First-principles data

According to PBEsol, the (100) surface of CsK2AsO4 (space group I-42m) (12.7 Å film) has an IP of 5.23 eV. At the r²SCAN+rVV10 level, the (11-20) surface of LaZnSi (space group P63/mmc) (6.3 Å film) shows a surface energy σ of 1.51 J/m2. At the r²SCAN level, Fe2Pt2Ni5 (space group C2/m) shows a mean density of states in a window of roughly ±0.2 eV centred on E_F of 0.795 states/eV per atom, a spin polarization ratio near the Fermi energy of -62.01 % and a max. atomic spin moment m_s of 3.167 μB. According to HSE06, a B dopant on a P site in BaIrP (space group P2_13) (1 in 8) has a substitution energy E_sub of 3.20 eV. At the rSCAN level, a P dopant on a N site (site 5 of 7) in Hf3Zr3TiN7 (space group I4mm) (14.3% P) shows a mean density of states in a window of roughly ±0.4 eV centred on E_F of 0.343 states/eV per atom. According to PBE0, a neutral As-site vacancy (8-fold site) in K7TaAs4 (space group Pmn2_1) (24-atom cell) has a computed largest gap near E_F of 1.636 eV, a computed electronic gap between occupied and empty levels of 1.636 eV, a total spin moment m_s of the cell of 1 μB and a max. atomic spin moment m_s of 0.564 μB. In experiments on undoped K7TaAs4 (Pmn21), the band gap is 1.8 eV. At the rVV10 level, I substituting for Se in SiSSe (space group Cmmm) (1 in 16) shows a computed largest gap near E_F of 1.525 eV and a computed electronic gap between occupied and empty levels of 0.000 eV. At the PBEsol level, Cd3Zn3S2Te2Se2 (space group Pm) shows a ΔH_f of -0.53 eV/atom. At the HISS level, a (100) slab of ZrPd2Al5 (about 10 Å thick (on the ordered crystal's own axes), with Cd for the outermost Al) shows a mean density of states in a window of roughly ±0.2 eV centred on E_F of 0.373 states/eV per atom. According to r²SCAN+rVV10, a beta-nickel(II) pyrophosphate(110) slab (14.9 Å film) (remark: not the ground state; doubtful: it includes the strain energy of another functional's geometry) has a surface energy σ of 0.79 J/m2. According to r²SCAN, a Br dopant on an O site (site 3 of 3) in thortveitite (scandium disilicate) (1 in 21) has a unit-cell parameter a of 6.600 angstrom, a unit cell dimension b of 8.642 angstrom, a c of 4.766 angstrom, a mean separation between the doped site and its nearest neighbour (NN) of 2.223 angstrom and a relative change in volume per atom of 4.873 %. At the SCAN+rVV10 level, BeZn3S4 (space group P-43m) shows a ΔH_f of -1.04 eV/atom. At the r²SCAN level, a TiPdZn2(110) slab (space group F-43m) (8.6 Å film) shows a computed E_g of 0.00 eV. At the HSE06 level, Ba6Ni2SiO7 (space group P1) (far pair) shows a computed largest gap near E_F of 1.436 eV, a computed electronic gap between occupied and empty levels of 1.436 eV, a total spin moment m_s of the cell of 6 μB, a max. atomic spin moment m_s of 1.532 μB and a pair association energy (negative favors association) of -4.766 eV. According to r²SCAN+rVV10, La2Pt3NiIn2 (space group P3m1) has a mean density of states in a window of roughly ±0.4 eV centred on E_F of 0.497 states/eV per atom. According to HSE06, a CaMgZn2Al(100) slab (space group I-4m2) (10.5 Å film) has a computed E_g of 0.00 eV. According to r²SCAN+SOC, a neutral Cu vacancy in AuCu2Zn (space group P4/mmm) (32-atom cell) has a mean density of states in a window of roughly ±0.4 eV centred on E_F of 0.293 states/eV per atom. According to LDA, an ordered CdS0.5Te0.5(11-20) slab (space group R3m) (8.7 Å film) has a computed minimum direct energy gap of 1.263 eV. At the PBEsol level, the (001) facet of AlNbO4 (aluminium niobate) (space group P2/c) (12.2 Å film) shows a conduction band minimum below the vacuum level of 3.99 eV. At the AM05 level, SnGeSi4N8 (space group I-4) shows a computed largest gap near E_F of 2.729 eV and a computed electronic gap between occupied and empty levels of 2.729 eV. According to HSE06, a SrCuCo2F8(010) slab (space group Cmmm) (3.6 Å film) has a computed E_g of 1.03 eV. According to HSE12s, a Ge dopant on a Ni site in ZrNi2Si2 (space group I4/mmm) (1 in 10) has a mean density of states in a window of roughly ±0.4 eV centred on E_F of 0.290 states/eV per atom. According to PBEsol, a (11-20) slab of AuBi2As (about 10 Å thick (on the ordered crystal's own axes), with Ag for the outermost Au) has a workfunction of 4.24 eV. According to MS-B86bl, Zr substituting for Nb in a sheet of NbTe3 (1 in 8) (remark: doubtful: it includes the strain energy of another functional's geometry) has a substitution energy E_sub of -1.05 eV. At the r²SCAN level, CaMgAgGa (space group F-43m) shows a mean density of states in a window of roughly ±0.2 eV centred on E_F of 0.445 states/eV per atom and an average Fermi velocity of 7.598 10⁵ m/s. According to HSE06, a SrZn2As2(100) slab (space group I4/mmm) (8.0 Å film) has an avg. NN distance r_NN of 2.589 angstrom, a film thickness measured between the outermost atomic centers of 6.632 angstrom and a separation of the closest pair of atoms of 2.398 angstrom. According to optB86b-vdW, ZnO (zinc(II) oxide) (space group Pbca) (remark: doubtful: it includes the strain energy of another functional's geometry) has a ΔH_f of -1.55 eV/atom. When ZnO (wurtzite, P63mc) is measured, the formation enthalpy is -350 kJ/mol (300 K). According to r²SCAN+D3(BJ)-ATM, an YbPtGe(010) slab (space group Pnma) (4.4 Å film) has a surface energy σ of 1.44 J/m2. According to r²SCAN, the (010) surface of Mg2Zn2S3Te (space group Cm) (8.0 Å film) has a surface energy σ of 0.41 J/m2. At the N12 level, a Si dopant on a C site (site 2 of 2) in Zr5NbC6 (space group C2/m) (1 in 18) shows a mean density of states in a window of roughly ±0.4 eV centred on E_F of 0.233 states/eV per atom. According to HSE06, the (11-20) surface of V2SnO6 (space group P-31m) (7.3 Å film) has a computed E_g of 1.98 eV. At the MACE-MPA-0 (machine-learned potential) level, a Se dopant on a P site in UPTe (space group I4/mmm) (1 in 10) shows a substitution energy E_sub of -0.19 eV.